First-principles data

GaS [R-3m] by rVV10 -> average volume per atom 22.5 Å³/atom [experimental value: GaS (P63/mmc): volume 21.57 Å³/atom (diffraction)]